Calculated properties

Zr23S32 (space group P1)
functional: DFT-r2SCAN
magnetic moment: 0.0 μB/atom

wurtzite-derived Mg₂PN₃
functional: DFT-HSE06
magnetic moment: 0.0 μB/atom

ScTl₃ (space group Pm-3m)
functional: DFT-r2SCAN
magnetic moment: 0.0 μB/atom

CdGa₄Sb₄Se (space group Cm)
functional: DFT-HSE06
magnetic moment: 0.0 μB/atom

Ca₃AlSb₃ (space group Pnma)
functional: DFT-r2SCAN
magnetic moment: 0.0 μB/atom

monoclinic HfO₂
functional: r2SCAN0
magnetic moment: 0.0 μB/atom

melilite Sr₂CoSi₂O₇
functional: r2SCANh
magnetic moment: 0.0 μB/atom
observed: saturation moment per atom = 0.2917 μB (single crystal, in a saturating field, 2 K, high-field magnetization up to 32 T)

V₂Sb (space group Pmmn)
functional: DFT-r2SCAN
magnetic moment: 0.0 μB/atom

BiSbO₄ (space group I4₁/a)
functional: DFT-r2SCAN
magnetic moment: 0.0 μB/atom

Ba₄Nb₂O₉ (space group P-62m)
functional: DFT-r2SCAN
magnetic moment: 0.0 μB/atom

MgHf₂N₃ (space group Pnma)
functional: r2SCAN+rVV10
magnetic moment: 0.0 μB/atom

Zn₁₆Al₁₅SbO₁₆N₁₆ (space group Cm)
functional: r2SCANh
magnetic moment: 0.0 μB/atom

LaIr₄In₆ (space group P-6m2)
functional: DFT-r2SCAN
magnetic moment: 0.0 μB/atom

SrZnO₂ (space group P3₁21)
functional: DFT-HSE06
magnetic moment: 0.0 μB/atom

Hf₂ZrGaN (space group Cmcm)
functional: DFT-r2SCAN
magnetic moment: 0.0 μB/atom

P4S5 (space group P21/m)
functional: r2SCAN+rVV10
magnetic moment: 0.0 μB/atom